DFT results

Within r2SCAN, TaMoO4 (Cmmm) is found to have an E_form of -2.5 eV/atom.

W3CrNi4B4 (#31) was studied in r2SCAN, where its E_form equals -0.3 eV/atom.

In2SbSeS (#164) was studied in r2SCAN+rVV10, where its E_form equals -0.5 eV/atom.

Within r2SCAN, K15NaZn8Ge8O31(O2) (#1) is found to have an E_form of -1.8 eV/atom.

Au (#194) was studied in r2SCAN+rVV10, where its E_form equals 0.1 eV/atom.

Within r2SCAN+rVV10, GeSe (Pmmn) is found to have an E_form of -0.2 eV/atom. In the lab, GeSe (Pnma) shows a formation enthalpy of -50.3 kJ/mol (298.15 K, fluorine combustion calorimetry).

Ni5Zn3In2 (C2/m) was studied in r2SCAN, where its E_form equals -0.2 eV/atom.

SrAg2SiS4 (#121) was studied in r2SCAN+rVV10, where its E_form equals -1.0 eV/atom.

Within r2SCAN+rVV10, half-Heusler ZrPtPb is found to have an E_form of -0.9 eV/atom.

Within r2SCAN, LuP2O2N3 (#14) is found to have an E_form of -1.9 eV/atom.

Within r2SCAN+rVV10, Mg8Hg3ReTe12 (#1) is found to have an E_form of -0.6 eV/atom.

Sc3CrO6 (R-3) was studied in r2SCAN, where its E_form equals -3.5 eV/atom.

Within r2SCAN+rVV10, InSbSe3 (#148) is found to have an E_form of -0.4 eV/atom.

Ni2IrPt2 (P63/mmc) was studied in r2SCAN, where its E_form equals -0.1 eV/atom.

Cr2ZrC6Te4 (#164) was studied in r2SCAN, where its E_form equals -0.3 eV/atom.

Si29S (#82) was studied in r2SCAN, where its E_form equals 0.0 eV/atom.

Within r2SCAN, Na8SnO6 (#148) is found to have an E_form of -1.5 eV/atom.

Within r2SCAN+rVV10, epsilon-GaSe is found to have an E_form of -0.7 eV/atom. In the lab, it shows a formation enthalpy of -159 kJ/mol (298 K).

Zr4SbN3 (#194) was studied in r2SCAN, where its E_form equals -1.6 eV/atom.

LaHg2Ga3 (#63) was studied in r2SCAN, where its E_form equals -0.4 eV/atom.

Within r2SCAN, YScOSe2 (Pnma) is found to have an E_form of -2.7 eV/atom.

GaAsO4 (#74) was studied in r2SCAN+rVV10, where its E_form equals -1.6 eV/atom. Experiment gives GaAsO4 (P3121) a formation enthalpy of -240.6 kcal/mol (298 K).

Within r2SCAN+rVV10, CaMg3Se4 (#123) is found to have an E_form of -1.7 eV/atom.

Within r2SCAN+rVV10, TaNbSi4 (Amm2) is found to have an E_form of -0.3 eV/atom.